First-principles data

formula; symmetry; case; functional; remark; result; measured
CaMg₆Zn₆(101̄1); P6/mmm; slab thickness = 4.2 Å; r²SCAN; -; work function 3.65 eV; -
ordered In₀.₈Ga₀.₂Te(0 1 0); Immm; slab thickness = 12.3 Å; vdW-DF-cx; -; work function 4.49 eV; -
Ba6Ni5O15; R32; Au substituting for Ni (site 2 of 3), 1 in 5; SOGGA11; -; calculated gap between filled and empty levels 0.000 eV; -
Zr8Bi; I4/mmm; (001) surface, 8.4 Å film; PBEsol; -; work function 3.72 eV; -
M'-type LuTaO₄; -; -; r²SCAN; -; "lattice constant a 5.067 Å; lattice constant b 5.423 Å; lattice constant c 5.251 Å"; a = 5.237, b = 5.424, c = 5.058 Å (M'-type fergusonite, P2/a, ceramic, P2/a setting, powder XRD, on the paper's own axes)
HfZr₂Ti₅N₄; Pmm2; phosphorus dopant on a nitrogen site (next to 1 Hf and 5 Ti), sublattice concentration 1/12; r²SCAN; -; substitution energy 2.15 eV; -
CaTaN2; R-3m; (10-10) surface, 9.1 Å film; PBEsol; -; work function 3.70 eV; -
Ni3Sn-type Ni₃In; -; -; r²SCAN; -; "lattice constant a 5.288 Å; lattice constant c 4.185 Å; density 9.535 g/cm³; mean distance to the nearest neighbour 2.518 Å; shortest distance between two atoms 2.475 Å"; a = 5.32 Å (Ni3Sn type)
KCa₂BiO₅; Immm; -; PBEsol; -; "mean electronic relative permittivity 4.049; long-wavelength refractive index (mean over directions) 2.012"; -
Cu3SbTe4; I-42m; (100) surface, 15.1 Å film; r²SCAN; -; "mean distance to the nearest neighbour 2.564 Å; distance between the film's outermost nuclei 14.90 Å; shortest distance between two atoms 2.482 Å"; -
ordered Mg₀.₂Cd₀.₈S; Cm; phosphorus dopant on a sulfur site (site 2 of 5), sublattice concentration 1/15; WC; doubtful; net spin moment of the cell 1 μB; -
ordered Hg₀.₂Zn₀.₈Te(1 0 0); Imm2; slab thickness = 8.7 Å; PBEsol+U; doubtful: it includes the strain energy of another functional's geometry; surface energy 0.30 J/m²; -
InAlS2; Ima2; -; PET-MAD-S 1.6 (machine-learned potential); -; volume 24.2 Å³ per atom; -
Pd3In; Pm-3m; -; TM; -; density of states within about 0.4 eV of the Fermi level 0.758 states/eV per atom; -
GaS; R3̄m; iridium dopant on a gallium site, sublattice concentration 1/14; B3PW91; -; "calculated widest gap near the Fermi level 1.814 eV; calculated gap between filled and empty levels 1.814 eV; net spin moment of the cell 2 μB; largest spin moment on one atom 1.095 μB"; GaS (3-layer polytype, R-3m): band gap = 2.55 eV (film, room-temperature photoluminescence)
SrHfP₂(112̄0); R3m; slab thickness = 7.6 Å; LDA; doubtful: it includes the strain energy of another functional's geometry; surface energy 1.13 J/m²; -
RbH₃O₂; Cmc2₁; cesium dopant on a rubidium site, sublattice concentration 1/6; PET-MAD-S 1.6 (machine-learned potential); -; substitution energy 0.07 eV; -
ZrNi₅B₂(1 0 0); Immm; slab thickness = 8.4 Å; LDA; -; density of states within about 0.2 eV of the Fermi level 0.523 states/eV per atom; -
BaSr₂Zn; C2/m; neutral missing barium atom, 32-atom simulation cell; r²SCAN; -; density of states within about 0.4 eV of the Fermi level 1.008 states/eV per atom; -
Ag2Cu; P4/mmm; -; r²SCAN+D3(BJ); -; density of states within about 0.4 eV of the Fermi level 0.259 states/eV per atom; -
NaBa₄B₃N₆; Im3̄m; neutral sodium on the barium site, 28-site supercell, all Δμ = 0 relative to the elemental phases; r²SCAN+D3(BJ)-ATM; -; defect formation energy 3.40 eV; -
MnPt₂Al; P4/mmm; -; PBEsol; not the ground state; "elastic constant C12 101.7 GPa; elastic constant C13 162.4 GPa; elastic constant C33 272.4 GPa; elastic constant C44 98.14 GPa; largest spin moment on one atom 3.869 μB; Poisson's ratio (Hill average) 0.315"; -
Al3P2As; Pm; neutral P-on-Al antisite (site 3 of 6), 48-atom cell, from the pure elements; HSE06; doubtful: it includes the strain energy of another functional's geometry; defect formation energy 3.57 eV; -
FrLuS₂(112̄0); R3̄m; slab thickness = 7.9 Å; sX-LDA; -; ionization potential 4.66 eV; -